- Zn2STe (P3m1), +3% biaxial strain in the (0001) plane: SCAN elastic strain energy 17.22 meV per atom, ⟨σ∥⟩ (tension positive) 3.686 GPa
- L1₁-ordered PtCu, uniaxial ε_[0001] = +4.5%, ε⊥ = 0: DFT-PBEsol calculated Eg 0.00 eV
- Al1 Cu1 Te2 (I4̄2d): DFT-PBEsol bulk modulus B0 58 GPa
- zinc-blende AlP (F-43m), at 0.5 GPa: DFT (LDA) me* 0.31 m_0
- Mo1 O8 Sr2 W1 (I4̄): PET-OMAD-S (machine-learned potential) Hill shear modulus 31.63 GPa, VRH Young's modulus 82.39 GPa, highest Γ-point phonon frequency of the simulation cell 905.8 cm^-1, ΔH_mix relative to SrMoO₄ (I41/a) and SrWO₄ (I41/a) 0.019 meV per atom, ν_VRH 0.302, longitudinal wave speed cL in a polycrystal 4.463 km/s
- antifluorite Li₂S (Fm3̄m), at 3 gigapascals: AM05 calculated Eg 3.26 eV
- α-NiS (P6₃/mmc): DFT-r2SCAN bulk modulus B0 146 GPa; vs experiment: bulk modulus = 156 GPa (NiAs type, diamond-anvil powder XRD)
- Ca2Pb (Fm-3m): PET-OMAD-S (machine-learned potential) longitudinal wave speed cL in a polycrystal 3.164 km/s, S-wave velocity of the polycrystalline material 1.739 km/s, Debye temperature ΘD from the average sound velocity 175.6 K
- Be1 Se1 Te1 Zn1 (P3m1), (0001) in-plane biaxial strain of -0.75%: HSE06@PBE calculated Eg 2.24 eV
- ordered Ga₀.₇₅Al₀.₂₅N (I4̄2m): PET-OMAD-S (machine-learned potential) V/N 11.2 Å³ per atom
- zinc-blende CdTe (F-43m), +2% biaxial strain in the (001) plane: LAK (remark: without LO-TO splitting) highest optical phonon frequency at Γ 126 cm^-1; vs experiment: unstrained CdTe (F-43m): highest zone-centre phonon = 141 cm⁻¹ (Raman scattering)
- P1 Ti1 (P6₃/mmc): DFT-r2SCAN a-axis lattice constant 3.497 Å, lattice constant c 11.69 Å, density 4.233 g/cm^3, ⟨dNN⟩ 2.464 Å; vs experiment: a = 3.499, c = 11.703 Å (P1 Ti1 type, hexagonal), density = 4.27 g/cm³ (hexagonal, theoretical density)
- defect chalcopyrite CdGa₂S₄ (I4̄), at 1.5 gigapascals: DFT-PBEsol (remark: without LO-TO splitting) highest optical phonon frequency at Γ 372 cm^-1; vs experiment: CdGa2S4 (I-4) at ambient pressure: highest zone-centre phonon = 367 cm⁻¹ (infrared reflectivity)
- brucite MgH₂O₂, at 3 gigapascals: HSE06@PBE calculated minimum direct band gap 6.784 eV
- Ag1 In1 (P3m1): PET-OMat-S (machine-learned potential) V/N 21.8 Å³ per atom
- N4 Nb3 V1 (P6̄m2): DFT-PBEsol near-Fermi-level density of states (DOS, window half-width ≈ 0.2 eV) 0.147 states/eV per atom
- omega-Hf: DFT-PBEsol bulk modulus B0 115 GPa; vs experiment: Hf (P63/mmc): bulk modulus = 108.5 GPa (polycrystal average from elastic constants)
- Ru2 Si2 Y1 (I4/mmm): DFT-PBEsol density 7.090 g/cm^3, ⟨dNN⟩ 2.515 Å, a-axis lattice constant 4.138 Å, lattice constant c 9.499 Å, average distance from the Si site to its 5 nearest neighbors 2.384 Å; vs experiment: a = 4.158, c = 9.546 Å (ThCr2Si2-type body-centered tetragonal, quoted experimental structure)
- AuCu3-type ScIn3 (Pm-3m): LDA (VWN) (remark: doubtful) average Fermi velocity 6.480 10⁵ m/s
- NbRu3Al2 (P-3m1): DFT-PBEsol lowest zone-center optical phonon frequency (negative if imaginary) 170.3 cm^-1, phonon resistivity ρph perpendicular to c at room temperature 16.54 μΩ cm, phonon-limited electrical resistivity ρc at room temperature 19.48 μΩ cm, λe-ph 0.213, electron mean free path at room temperature 9.580 nm
- Ag1 Sn3 (P6̄m2): optB88-vdW V/N 26.1 Å³ per atom
- B1 In1 N2 (P4̄m2), -3% biaxial strain in (001), no Poisson relaxation: DFT-PBEsol (remark: doubtful) mean high-frequency relative permittivity 8.344, directionally averaged long-wavelength refractive index 2.889
- C1 Si1 (P6̄m2): PET-OMAD-S (machine-learned potential) heat of formation 1.03 eV/atom; vs experiment: C1 Si1 (phase not stated): formation enthalpy = -0.338 eV/atom (298 K, marked uncertain)
- Al2 Ni1 (P3̄m1): RPBE near-Fermi-level density of states (DOS, window half-width ≈ 0.2 eV) 0.430 states/eV per atom, average Fermi velocity 5.714 10⁵ m/s
- LaAuSb2 (P4/nmm): DFT-PBEsol (remark: without LO-TO splitting) highest optical phonon frequency at Γ 158 cm^-1
- Li1 P1 S4 Zn1 (I4̄): DFT-HSE06 calculated Eg 3.80 eV; vs experiment: optical gap = 3.38 eV (at an unstated temperature)
- Ge1 Hf2 (I4/mcm), (001) in-plane biaxial strain of +2.4%: DFT-PBEsol (remark: doubtful: the k-mesh, or the interpolation on it, may be too coarse) near-Fermi-level density of states (DOS, window half-width ≈ 0.2 eV) 0.345 states/eV per atom
- Ag (Fm-3m): DFT-PBEsol average Fermi velocity 14.12 10⁵ m/s, isotropically averaged Drude plasma energy 9.206 eV, ρ0λ averaged over transport directions 8.345 10⁻¹⁶ Ω m²; vs experiment: plasma energy = 9 eV (approximate, Drude plasma energy)
- B2 PdCu, +2% strain applied along the [110] axis: DFT (LDA) V/N 12.7 Å³ per atom; vs experiment: unstrained PdCu (Pm-3m): volume = 13.34 Å³/atom (diffraction)
- Cu2 Ni1 Ru1 (I4/mmm): PW91 magnetic moment 0.45 μ_B/atom
- half-Heusler LuNiSb (F-43m): DFT-PBEsol calculated Eg 0.20 eV
- CsCl-type RbCl: GW (G0W0@PBE) calculated Eg 7.83 eV; vs experiment: RbCl (rocksalt, Fm-3m): band gap = 8.2 eV (80 K, direct, Γ15(3/2)-Γ1 interband threshold, optical absorption)